Calculated properties

| compound | space group | system | method | result | experiment |
|---|---|---|---|---|---|
| ScNi2Si2 | I4/mmm | (100) surface, 7.6 Å film | PBE | DOS near EF (about ±0.2 eV) 0.715 states/eV per atom | - |
| cubic Cu2 O1 | Pn-3m | (111) surface, 12.2 Å film | LDA | theoretical smallest direct gap 0.533 eV | bulk Cu2 O1 (cubic cuprite, Pn-3m): band gap = 2.17 eV (4 K, optical spectroscopy) |
| orthorhombic Ca2 Cu1 O3 | Immm | (010) surface, 7.6 Å film | r²SCAN | conduction band minimum below the vacuum level 3.38 eV | - |
| antifluorite Na2Se | Fm-3m | - | HSE06@PBE | theoretical E_gap 2.95 eV | - |